Simulation summary

| formula | symmetry | case | observed | theory | remark | VBM depth below vacuum [eV] |
|---|---|---|---|---|---|---|
| cobalt dichloride (CoCl₂) | - | ultrathin sheet | - | optB86b-vdW | - | 6.47 |
| lead zinc selenide (PbZnSe₂) | R3m | ultrathin sheet, 4 layers | - | PBE+D3(BJ) | doubtful | 5.48 |
| alpha-GeSe | Pnma | sheet, 3 layers | GeSe (orthorhombic (GeS-type, Pnma)): ionisation energy = 5.47 eV (photoemission) | LDA | - | 4.78 |
| zinc(II) selenide (ZnSe) | - | (110) surface slab, about 8 Å thick, with O for the outermost Se | - | PBEsol | - | 5.46 |
| ZrGeO4 | I41/a | (001) surface, 5.3 Å film | - | PBE0@PBE | - | 9.09 |
| Sc5AlN6 | C2/m | (100) surface, 6.7 Å film | - | LDA | - | 3.70 |
| silver hafnium nitride (AgHf₂N₃) | R3̄m | (112̄0) surface, 9.8 Å film | - | PBEsol | - | 4.39 |
| cadmium nickel chloride (CdNiCl₄) | C2/m | ultrathin sheet, 1 layer | - | rVV10 | - | 7.20 |
| cesium potassium bromide (CsKBr₂) | - | (112̄0) surface slab, about 7 Å thick, with Tl for the outermost Cs | - | r2SCAN | - | 5.92 |
| GaAlAsSb (112̄0) surface | P3m1 | 8.5 Å film | - | LDA | - | 5.29 |
| hafnium trisulphide (HfS₃) | P2₁/m | ultrathin sheet, 1 layer | - | PBE+D3(BJ) | - | 5.88 |
| matlockite-type SrFCl | P4/nmm | (100) surface, 8.3 Å film | - | PBE | - | 6.62 |
| strontium zirconium tin oxide (Sr₂ZrSnO₆) | P4/mbm | (100) surface, 11.6 Å film | - | PBE | - | 5.94 |
| B1 zinc(II) oxide (110) surface | - | 10.7 Å film | ZnO (P63mc): ionisation energy = 7.92 eV | r2SCAN | - | 5.21 |
| Bi₃SbS₂TeSe₃ | Cm | ultrathin sheet, 2 layers | - | rev-vdW-DF2 | doubtful | 6.05 |
| rutile SnO2 | P42/mnm | (100) surface, 11.9 Å film | SnO2 (P42/mnm): ionisation energy = 8.6 eV | LDA | - | 8.34 |
| Y2O3 | R-3c | (0001) surface, 5.1 Å film | - | PBE | - | 3.36 |
| tungsten telluride (WTe₂) | - | Se atom occupying a Te lattice site in a sheet, 1 in 24 | - | PBE | - | 4.66 |
| aluminium nitride (AlN) | - | (110) surface slab, about 11 Å thick, with B for the outermost Al | - | PW91 | - | 6.51 |
| rock-salt lithium iodide (110) surface | - | 4.3 Å film | LiI (Fm-3m): ionisation energy = 7.3 eV (photoemission threshold) | PBEsol+D3(BJ) | - | 5.83 |
| Ge3N4 | - | (0001) film, about 8 Å thick, with P for the outermost N | - | PBE0@PBE | - | 6.97 |
| BeSiCS | - | sheet | - | vdW-DF-cx | doubtful | 4.95 |
| Ge₂SSe | Pmc2₁ | ultrathin sheet, 4 layers | Ge2SSe (alloy, Pnma): ionisation energy = 5.6 eV (XPS) | rVV10 | doubtful | 4.55 |
| rutile-type silicon dioxide (110) surface | - | 8.9 Å film | SiO2 (amorphous): ionisation energy = 9.4 eV | LDA | - | 8.03 |